crystal	symmetry	case	method	remark	result	experiment
inverse perovskite lithium barium fluoride	-	-	PBE0@PBE	-	calculated E_gap 9.68 eV	optical gap = 10.08 eV (single crystal, VUV absorption edge)
Ni	Fm-3m	+1.6% biaxial strain in the (111) plane	GGA-PBEsol	-	electronic density of states near the Fermi level (within about 0.2 eV) 1.777 states/eV per atom; ⟨vF⟩ 2.725 10⁵ m/s; electron spin polarization in an energy window around EF -79.59 %; max. atomic spin moment ms 0.635 Bohr magnetons	unstrained Ni (fcc, Fm-3m): ordered moment = 0.6 μB (for Ni, 0 K, neutron diffraction)
cubic SrF2	Fm-3m	-	PBEsol+D3(BJ)	-	calculated smallest valence-to-conduction band gap at the same k-point 7.100 eV	-
GeWO5	I4mm	on the lattice of SnWO5	GGA-PBEsol	-	calculated E_gap 0.94 eV	-
ScGaO3	Pm-3m	-	GGA-PBEsol	-	calculated E_gap 0.00 eV	-
orthorhombic Fe2Co3Au3	Pmmm	-	PW91	doubtful: it includes the strain energy of another functional's geometry	formation enthalpy 0.17 eV/atom	-
tetragonal BaSiO2S	P4/mmm	P = 10 GPa	DFT-LDA	-	electronic density of states at the Fermi level N(EF) 0.080 states/eV per atom	-
Y2ScInN4	Cm	+2% biaxial strain in the (001) plane, other dimensions held	GGA-PBEsol	-	frequency of the lowest Γ-point optical mode (negative values denote imaginary frequencies) 90.31 1/cm	-
rhombohedral InAl3O6	R3	-	GGA-PBEsol	-	hole effective mass (harmonic mean over directions) 2.101 m_e; Voigt–Reuss–Hill shear modulus 116.6 GPa; E_VRH 296.1 GPa; elastic modulus C11 407.8 GPa; elastic modulus C12 160.4 GPa	-
hexagonal WPI	P-6m2	P = 4 GPa	GGA-PBE	-	electronic density of states near the Fermi level (within about 0.2 eV) 0.464 states/eV per atom	-
monoclinic ZrHfGe2Si2	C2	under uniaxial strain of -2.25% in the [001] direction	PET-MAD-S 1.6 (machine-learned potential)	-	cell volume per atom 17.0 Å³ per atom	-
WMoO6	-	sheet, -2% biaxial strain in its plane	r²SCAN	doubtful	strain energy 11.37 meV per atom	-
H2FeO2	-	2D slab, biaxial in-plane strain ε = +1%	WC	-	work function 1.47 eV	-
CrFeZnGa	P4mm	-	PBE+rVV10L	-	net magnetization 1.22 μB per atom	-
La3Al3N2O6	Cm	-2.4% uniaxial strain along [001]	PET-OMat-S (machine-learned potential)	-	strain energy 4.276 meV per atom; axial stress under uniaxial loading (tensile positive) -3.752 GPa	-
C15b Laves phase MgCu4Sn	-	under uniaxial strain of -1% in the [110] direction	r²SCAN	-	electronic density of states near the Fermi level (within about 0.2 eV) 0.143 states/eV per atom; strain energy 0.873 meV per atom; axial stress under uniaxial loading (tensile positive) -1.770 GPa	-